Q: What does DFT-PBE give for La2Mn13Fe4B2 in C2/m?
A: The net magnetic moment μ is 0.28 Bohr magnetons per atom.

Task: estimate the HSE06@PBE result for 2H-elemental silicon (under biaxial strain of -1.5% in the (0001) plane).
Answer: calculated energy gap 0.97 eV
Experiment gives unstrained Si (4-layer polytype, P63/mmc) a band gap of 1.2 eV (optical transmission).

Q: What does GW (G0W0 from PBE) give for tricalcium diphosphide in #164 (+2% [11-20] uniaxial strain)?
A: The calculated energy gap is 1.64 eV.

Q: What does DFT-r2SCAN give for Al1 As1 In2 P2 in #44?
A: The ρ is 4.419 g/cc, the nearest-neighbor distance averaged over all atoms is 2.444 angstrom, the lattice parameter a is 4.121 angstrom, the b-axis length is 12.31 angstrom, the c is 5.829 angstrom and the avg. NN distance at the Al site (4 neighbors) is 2.417 angstrom.

Q: What does Stillinger-Weber (force field) give for ordered Hg0.25Zn0.75S in #115 (under biaxial strain of -1.2% in the (001) plane)?
A: The elastic strain energy is 1.520 meV atom⁻¹ and the average in-plane stress (σxx + σyy)/2 (tensile > 0) is -0.925 GPa.

Task: estimate the revPBE result for CuZr in Pm-3m (remark: doubtful).
Answer: net magnetic moment μ 0.21 Bohr magnetons per atom

Q: What does PET-OMat-S (machine-learned potential) give for MgPdZn2 in Fm-3m?
A: The second-order elastic constant C11 is 87.90 GPa, the second-order elastic constant C12 is 91.68 GPa and the second-order elastic constant C44 is 71.74 GPa.

Q: What does PBE+D3(BJ) give for α-trisilicon tetranitride in #159 (under biaxial strain of +0.5% in the (0001) plane)?
A: The me* is 0.72 mₑ.
In the lab, Si3N4 (amorphous) shows an electron mass of 0.5 m_e (film, approximate value).

Q: What does DFT-PBE give for Ag1 Cs1 O1 in #139 (under biaxial strain of -2% in the (001) plane)?
A: The calculated energy gap is 1.57 eV.

Q: What does optB88-vdW give for ordered Ba2MgInSi1.5Ge0.5 in #42 (+0.5% [001] uniaxial strain)?
A: The average DOS within approximately ±0.4 eV of the Fermi level is 0.454 states/eV per atom.

Q: What does DFT-PBE give for Mg6 O7 Zn1 in #166 (under biaxial strain of +0.5% in the (11-20) plane)?
A: The average volume per atom is 9.7 A^3/atom.

Q: What does DFT-PBEsol give for hafnium disilicide in #71?
A: The lowest Γ-point phonon frequency excluding acoustic modes (imaginary reported as negative) is 168.7 1/cm.

Q: What does DFT-PBE give for C5 Nb3 W3 in #8 (under biaxial strain of +1.6% in the (001) plane)?
A: The average volume per atom is 11.9 A^3/atom.

Task: estimate the DFT-r2SCAN result for Al1 Cr1 Cs1 O4 in #44.
Answer: max. atomic spin moment ms 1.760 μ_B

Task: estimate the DFT-PBE result for Hf1 O2 Pb1 S1 in #123 (5 GPa).
Answer: hole effective mass (harmonic mean over directions) 0.295 mₑ

Task: estimate the rev-vdW-DF2 result for Al2 In2 N3 Sb1 in #156 (-3% (0001) biaxial strain, out-of-plane dimension fixed).
Answer: average DOS within approximately ±0.2 eV of the Fermi level 0.136 states/eV per atom, elastic strain energy 27.29 meV atom⁻¹ and average in-plane stress (σxx + σyy)/2 (tensile > 0) -9.208 GPa